Computed values

sodium bismuthide (Fm-3m) by DFT (PBE) → volume 28.5 Å³/atom
Hf₂Ti₂VN₅ (I4/mmm) by DFT (PBEsol) → formation energy -1.77 eV/atom
CoPtNi₆ (P4/mmm) by DFT (PBEsol) → magnetic moment 0.75 μB/atom
ZrGeTe (P4/nmm) by r²SCAN+rVV10 → volume 21.6 Å³/atom [measured: volume 21.42 Å³/atom (diffraction)]
GdPt₃B (P6/mmm) by PBE+U → volume 16.3 Å³/atom
YGaAlN₃ (P3m1) by DFT (PBEsol) → density 4.817 g/cm³, mean distance to the nearest neighbour 1.973 Å, lattice constant a 3.304 Å, lattice constant c 8.302 Å, mean distance from the Y site to its 4 nearest neighbours 2.179 Å
ordered MoS₁.₅Te₀.₅ (Imm2), +1.5% biaxial strain in the (010) plane by PBE+D3(BJ) → volume 19.5 Å³/atom
ordered In₁.₅Al₀.₅BP₃ (Cm) by PBE+D3(BJ) → computed band gap 0.44 eV
cubic Cs3AlF6 (Fm-3m), +1% uniaxial strain along [110] by r2SCAN meta-GGA → energy relative to the unstrained cell 0.164 meV/atom, uniaxial stress, positive in tension 0.208 GPa
ordered Sc₀.₅In₀.₅N (Pmm2), +1.5% biaxial strain in the (001) plane by MACE-MPA-0 (machine-learned potential) → energy relative to the unstrained cell 6.383 meV/atom, mean in-plane stress, positive in tension 5.458 GPa
Pd2AuBi (Fm-3m) by DFT (PBEsol) → bulk modulus 146 GPa
cobalt (I4/mmm) by DFT (PBEsol) → density of states within about 0.2 eV of the Fermi level 1.280 states/eV per atom, mean Fermi velocity 3.501 10⁵ m/s, spin polarisation near the Fermi level -78.31 %, largest spin moment on one atom 1.773 μB [measured: Co (phase not stated): ordered moment 1.71 μB (for Co, spin moment, 3d plus 4s, neutron diffraction)]
WTiO4 (I-4m2), +1.5% biaxial strain in the (001) plane by rSCAN → computed band gap 0.00 eV
Na₂SnBr₃I₃ (Fmm2) by DFT (PBE) → formation energy -0.97 eV/atom
berthierite (FeSb₂S₄), -2.4% biaxial strain in the (001) plane by DFT (PBEsol) → energy relative to the unstrained cell 9.876 meV/atom, mean in-plane stress, positive in tension -3.469 GPa
ordered Si₁.₅Sn₀.₅C (P3m1), -2.4% biaxial strain in the (0001) plane by r2SCAN meta-GGA → volume 15.2 Å³/atom
ErReNi₄ (F-43m) by DFT (PBEsol) (remark: doubtful) → magnetic moment 0.18 μB/atom
Ta2SiGe (Pmmm), at 6 GPa by DFT (PBE) → volume 15.9 Å³/atom
wurtzite gallium nitride by WC → computed band gap 1.72 eV [measured: band gap 3.44 eV (2H, direct)]
zinc silicon nitride (P-6m2) by DFT-LDA → formation energy -0.02 eV/atom
epsilon-HfH2 (I4/mmm) by r2SCAN meta-GGA → lowest optical phonon at the zone centre (negative if imaginary) 1019 cm⁻¹
ordered Hf₀.₂₅Zr₀.₂₅Ti₀.₅GeSi (C222), -0.75% uniaxial strain along [010] by r2SCAN meta-GGA → volume 16.0 Å³/atom
carbon dioxide (P6₂22) by HSE06@PBE → computed smallest direct gap 8.633 eV
AuMnAs (P4/nmm) by DFT-LDA (remark: not the ground state) → largest spin moment on one atom 3.351 μB
zinc-blende gallium phosphide (F-43m) by WC (remark: doubtful: it includes the strain energy of another functional's geometry) → energy relative to the R-3m structure -127.5 meV/atom
In2AlP3 (P3m1), +2% biaxial strain in the (11-20) plane by DFT (PBE) → volume 25.2 Å³/atom
Te2MoO9 (Cmmm) by rSCAN (remark: doubtful: it includes the strain energy of another functional's geometry) → formation energy -1.31 eV/atom
VWO₅ (Pmn2₁), +2.4% biaxial strain in the (001) plane, other dimensions held by r2SCAN meta-GGA → mean distance to the nearest neighbour 1.790 Å, shortest distance from W to its first shell of neighbours 1.751 Å, longest distance from W to its first shell of neighbours 2.256 Å
Y₂ScNb (Pmm2) by DFT (PBEsol) → density of states within about 0.2 eV of the Fermi level 1.226 states/eV per atom, mean Fermi velocity 2.363 10⁵ m/s
InTaC₂ (P6₃mc) by DFT (PBEsol) (remark: without LO-TO splitting) → highest zone-center phonon 854 cm-1
ordered Ta₀.₂Nb₀.₈N (C2/m), at 5 GPa by r2SCAN meta-GGA → longest distance from Nb to its first shell of neighbours 2.388 Å, change in volume -1.576 %
Ga₂AlSb₃ (P3m1) by RPBE → computed smallest direct gap 0.162 eV